LDA run on In5P4Sb [I-4m2] finished: volume per atom = 26.6 A^3/atom
r2SCAN run on La2AuO2 [I4/mmm], on the lattice of Y2AuO2 finished: nearest-neighbor distance averaged over all atoms = 2.487 Å, ⟨d_NN⟩ (La site, 4-fold coordination) = 2.300 Å
LDA run on ordered Sc0.75Al0.25N [I4/mmm] finished: calculated energy gap = 0.24 eV
HSE06 run on Rb4TeHI [I4mm] finished: formation energy per atom = -1.01 eV per atom
r2SCAN run on NaSr2InI5Br [P1] finished: D_calc = 3.891 g/cc, nearest-neighbor distance averaged over all atoms = 3.179 Å, lattice parameter a = 8.181 Å, cell length b = 8.286 Å, unit-cell parameter c = 8.684 Å, avg. distance from Br to its 4 NNs = 3.152 Å
r2SCAN run on InAl4P5 [R3m] finished: volume per atom = 21.5 A^3/atom
HSE06 run on Ni2B (dinickel boride) [P-62m] finished: density of states N(E) averaged over approximately E_F ± 0.2 eV = 0.398 states/eV per atom
B1WC run on ordered Mg0.4Cd0.6Te [R3m] finished: calculated energy gap = 1.99 eV [measured: Mg0.4Cd0.6Te (alloy, F-43m): band gap 2.35 eV (film, 5 K)]
PET-MAD-S 1.6 (machine-learned potential) run on BeZnSi2As4 [I-4] finished: bulk elastic modulus = 74 GPa
PBEsol run on LaCo2B2 [I4/mmm], at 3 GPa finished: ρ(300 K) = 19.1 uOhm cm [measured: LaCo2B2 (I4/mmm) at ambient pressure: resistivity 70 μΩ cm (polycrystal, 300 K, DC four-probe)]
r2SCAN+SOC run on V2GaC MAX phase, +3% biaxial strain in the (0001) plane finished: volume per atom = 12.2 A^3/atom
r2SCAN+SOC run on SrLaPdIn [F-43m] finished: volume per atom = 28.5 A^3/atom
HSE06 run on Rb2BaCd2O4 [C2/m], on the lattice of Cs2BaCd2O4 finished: calculated minimum direct band gap = 2.668 eV
LDA run on HfNb2Se6 [P-31m] finished: volume per atom = 21.1 A^3/atom
PBEsol run on BaMgO2 [Pmma] (remark: doubtful: the cell and its end members may not have kept one structure) finished: energy of mixing ΔE_mix (reference states: BaO and MgO, both in space group P63/mmc) = 489.1 meV atom⁻¹
r2SCAN+SOC run on Y8Si5C [I-4], -1.2% biaxial strain in the (001) plane finished: volume per atom = 22.9 A^3/atom